{"formula": "Ba₂TiNbS₆", "sg": "P-3m1", "xc": "DFT (PBEsol)", "density of states within about 0.2 eV of the Fermi level [states/eV per atom]": 0.111}
{"formula": "Ruddlesden-Popper Sr2TiO4", "sg": "I4/mmm", "case": "-2% biaxial strain in the (110) plane", "xc": "PET-OMat-S (machine-learned potential)", "energy relative to the unstrained cell [meV/atom]": 9.322, "mean in-plane stress, positive in tension [GPa]": -5.558}
{"formula": "HfSSe", "case": "two-dimensional (2D) nanosheet, +1% biaxial strain in its plane", "xc": "HSE06@PBE", "computed smallest direct gap [eV]": 2.613}
{"formula": "LaScAl₂O₆", "sg": "I-42m", "xc": "r2SCAN meta-GGA", "remark": "without LO-TO splitting", "top optical phonon [cm⁻¹]": 776}
{"formula": "Ge₅SiN₈", "sg": "Pm", "case": "+0.75% uniaxial strain along [010]", "xc": "DFT (PBE)", "energy relative to the unstrained cell [meV/atom]": 0.758, "uniaxial stress, positive in tension [GPa]": 2.752}
{"formula": "rhombohedral LaAlO₃", "case": "+1% biaxial strain in the (0001) plane", "xc": "DFT-LDA", "strain normal to the (0001) plane [%]": -0.466}
{"formula": "Ag₃Sn", "sg": "Pm-3m", "xc": "optB88-vdW", "volume [Å³ per atom]": 19.6, "measured": "Ag3Sn (Pmmn): volume = 18.49 Å³/atom (diffraction)"}
{"formula": "TaNbP₂", "sg": "Pc", "case": "-2% biaxial strain in the (001) plane", "xc": "PET-OMat-S+D3(BJ) (machine-learned potential)", "volume [Å³ per atom]": 15.2}
{"formula": "Zr₄Al₂CO", "sg": "P312", "xc": "optB88-vdW", "density of states within about 0.4 eV of the Fermi level [states/eV per atom]": 0.399}
{"formula": "CsErSe₄", "sg": "P4/nbm", "xc": "DFT (PBEsol)", "remark": "not the ground state", "net moment [μB per atom]": 0.45}
{"formula": "BaSrTi₂O₆", "sg": "Amm2", "case": "on the lattice of BaSrHf2O6", "xc": "DFT (PBEsol)", "computed band gap [eV]": 2.46, "measured": "Ba0.5Sr0.5TiO3 (alloy, Pm-3m): optical gap = 3.2 eV (film, spin-coated at 8000 rpm on Si, annealed at 850 C, Tauc plot from reflectance)"}
{"formula": "YAlN₂", "sg": "R-3m", "xc": "PET-MAD-S 1.6 (machine-learned potential)", "volume [Å³ per atom]": 11.4}